Computed values

Q: What does r²SCAN give for TlZnCrSe3 in P21/m?
A: The calculated band gap is 0.93 eV.

Task: estimate the r²SCAN result for rhombohedral Ba3Pd7Al2 in R-3m.
Answer: average Ba Bader charge 1.18 e, average Pd Bader charge -1.00 e and average Al Bader charge 1.71 e

Q: What does r²SCAN give for monoclinic Y3Zr2NbN6 in C2/m?
A: The elastic modulus c44 is 165 GPa, the elastic modulus c55 is 165 GPa, the elastic modulus c66 is 148 GPa, the elastic modulus c15 is -20.2 GPa, the elastic modulus c25 is 19.4 GPa and the elastic modulus c35 is 1.0 GPa.

Q: What does r²SCAN give for tetragonal Th4PaO10 in I4/m?
A: The μ_Pa is 0.76 μB.

Task: estimate the r²SCAN result for trigonal NaIrIO6 in P312.
Answer: average Bader volume of Na 8.6 Å³, average Bader volume of Ir 12.4 Å³, average Bader volume of I 9.6 Å³ and average Bader volume of O 14.6 Å³

Q: What does r²SCAN give for monoclinic Ag7Al3 in Pm?
A: The reflectance at 450 nm is 68 %, the reflectance at 550 nm is 70 %, the reflectance at 633 nm is 74 % and the reflectance at 650 nm is 76 %.

Q: What does r²SCAN give for tetragonal K3UO2F5 in I4_1/a?
A: The atomic volume is 17.1 Å³ per atom.
Experiment gives K3UO2F5 (I41/a) a volume of 17.32 Å³/atom (diffraction).

Task: estimate the r²SCAN result for rhombohedral Ba3Al(BO3)3 in R-3.
Answer: B quadrupolar coupling constant CQ (absolute value) 2.70 MHz and highest-frequency B NQR line 1.35 MHz

Task: estimate the r²SCAN result for Y3Co4Ga2 in C2/m.
Answer: atomic volume 18.3 Å³ per atom

Task: estimate the r²SCAN+rVV10 result for trigonal KCaBiCl6 in P-31c.
Answer: ΔEf -2.00 eV atom⁻¹

Q: What does r²SCAN give for tetragonal Ca2Ni4Ga3Sn in P-4m2?
A: The CIELAB lightness L* is 82, the a* value is 0.00, the CIELAB yellow-blue coordinate b* is 10 and the CIELAB chroma is 10.

Q: What does r²SCAN+rVV10 give for rhombohedral VHTe2 in R3m?
A: The zz component of the V electric-field-gradient tensor in its principal axis system is -1.68 ×10²¹ V/m², the EFG asymmetry (V) is 0.00, the V quadrupolar coupling constant CQ (absolute value) is 2.11 MHz, the highest-frequency V NQR line is 0.452 MHz, the zz component of the H electric-field-gradient tensor in its principal axis system is -0.40 ×10²¹ V/m² and the EFG asymmetry (H) is 0.00.